{"formula": "CdPbSe2", "sg": "No. 156", "xc": "HSE06", "calculated minimum direct band gap [eV]": 1.897}
{"formula": "AgAuPd6", "sg": "No. 123", "xc": "PET-MAD-S 1.6 (machine-learned potential)", "frequency of the lowest Γ-point optical mode (negative values denote imaginary frequencies) [cm-1]": 85.19}
{"formula": "CGe13Si2", "sg": "P3m1", "case": "+2% biaxial strain in the (0001) plane, other dimensions held", "xc": "PET-MAD-S 1.6 (machine-learned potential)", "elastic strain energy [meV/atom]": 9.070, "mean in-plane stress σ∥ (positive = tensile) [GPa]": 3.265}
{"formula": "Ge2Hf2PTiZr3", "sg": "No. 40", "xc": "MACE-MPA-0 (machine-learned potential)", "volume per atom [A^3/atom]": 18.5}
{"formula": "Cl6InSb", "sg": "No. 12", "xc": "r²SCAN", "ΔHf [eV per atom]": -1.08}
{"formula": "Cu3Ru2Ti5", "sg": "No. 156", "xc": "r²SCAN", "volumetric mass density [g/cm^3]": 7.041, "average nearest-neighbor distance [angstrom]": 2.618, "lattice constant a [angstrom]": 2.844, "cell length c [angstrom]": 21.28, "mean Ru-site bond distance (CN = 12) [angstrom]": 2.716}
{"formula": "Cu2NbTa3W2", "sg": "No. 25", "xc": "MACE-MPA-0 (machine-learned potential)", "frequency of the lowest Γ-point optical mode (negative values denote imaginary frequencies) [cm-1]": 85.95}
{"formula": "NiTlS", "sg": "C2/m", "xc": "PET-OMat-S (machine-learned potential)", "Hill shear modulus [GPa]": 5.79, "E_VRH [GPa]": 15.81, "Poisson's ratio νH in the Hill approximation": 0.364, "isotropic aggregate VP [km s⁻¹]": 1.912, "transverse elastic wave velocity in the polycrystal [km s⁻¹]": 0.883, "Debye temperature derived from elastic moduli [K]": 105.7}
{"formula": "In4Ni", "sg": "No. 88", "xc": "PBEsol", "ΔHf [eV per atom]": -0.08}
{"formula": "Fe2ZnSi", "sg": "P4/mmm", "case": "+3% uniaxial strain along [001]", "xc": "PBEsol+SOC", "calculated VBM–CBM gap [eV]": 0.00}
{"formula": "EuCa6", "sg": "R-3", "case": "+1.2% biaxial strain in the (0001) plane", "xc": "PBEsol", "spin polarisation near the Fermi level [%]": 11.01, "largest local magnetic moment (spin contribution) [μB]": 7.133, "elastic strain energy [meV/atom]": 1.720, "mean in-plane stress σ∥ (positive = tensile) [GPa]": 0.499}
{"formula": "YbNiIn2", "sg": "Cmcm", "case": "-2% uniaxial strain along [010]", "xc": "r²SCAN", "lattice constant a [angstrom]": 4.306, "length of lattice vector b [angstrom]": 10.08, "cell length c [angstrom]": 7.569, "volumetric mass density [g/cm^3]": 9.328, "average nearest-neighbor distance [angstrom]": 2.700, "distance from indium to the closest atom in its first coordination shell [angstrom]": 2.654, "lab value": "YbNiIn2 (Cmcm): a = 4.307, b = 10.33, c = 7.581 Å (diffraction, on the paper's own axes)"}
{"formula": "Ag3In", "sg": "I4/mmm", "case": "+0.8% uniaxial strain along [001]", "xc": "mBEEF", "volume per atom [A^3/atom]": 18.4, "lab value": "unstrained Ag3In (Pm-3m): volume = 17.79 Å³/atom (diffraction)"}
{"formula": "FNbO3Tl2", "sg": "No. 107", "case": "-1.5% uniaxial strain parallel to [100]", "xc": "LAK", "mh* (harmonic average over directions) [m_0]": 1.718, "elastic strain energy [meV/atom]": 1.818, "applied uniaxial stress (σ > 0 for tension) [GPa]": -2.063}
{"formula": "MnAl", "sg": "P4/mmm", "case": "-0.75% uniaxial strain along [001]", "xc": "MACE-MPA-0 (machine-learned potential)", "elastic strain energy [meV/atom]": 0.254, "applied uniaxial stress (σ > 0 for tension) [GPa]": -0.797}
{"formula": "InOSc2", "sg": "No. 166", "xc": "r²SCAN", "density of states within about 0.2 eV of the Fermi energy [states/eV per atom]": 0.294, "Fermi velocity averaged over the Fermi surface [10⁵ m/s]": 5.109, "Hill shear modulus [GPa]": 71.74, "E_VRH [GPa]": 176.1, "C11 [GPa]": 206.8, "C12 [GPa]": 52.34}
{"formula": "GaInPAs", "sg": "P2221", "xc": "r²SCAN", "total energy with respect to the Pmm2-ordered phase [meV/atom]": -0.104}
{"formula": "C5H6N2O4", "sg": "No. 2", "xc": "rVV10", "volume per atom [A^3/atom]": 9.3, "lab value": "volume = 9.88 Å³/atom (293 K, diffraction)"}
{"formula": "MgN5Sn4", "sg": "No. 71", "xc": "HSE06", "ΔHf [eV per atom]": 0.42}
{"formula": "TiSe3 (titanium triselenide)", "sg": "No. 63", "case": "biaxially strained by +2.4% in the (010) plane", "xc": "r²SCAN+D3(BJ)", "volume per atom [A^3/atom]": 22.7}
{"formula": "PdPt3In4", "sg": "Im-3m", "case": "-0.75% uniaxial strain along [110]", "xc": "HISS+SOC", "calculated VBM–CBM gap [eV]": 0.00}
{"formula": "C6H7N3O3", "sg": "No. 14", "case": "(001) in-plane biaxial strain of +1.6%, no out-of-plane cell relaxation", "xc": "rVV10", "remark": "doubtful", "mh* (harmonic average over directions) [m_0]": 5.637}
{"formula": "O6PbSiTe", "sg": "No. 188", "xc": "r²SCAN", "volume per atom [A^3/atom]": 13.1}
{"formula": "BiVO4 (bismuth vanadate)", "sg": "No. 63", "xc": "HSE06", "median optical transition energy E_med [eV]": 7.316}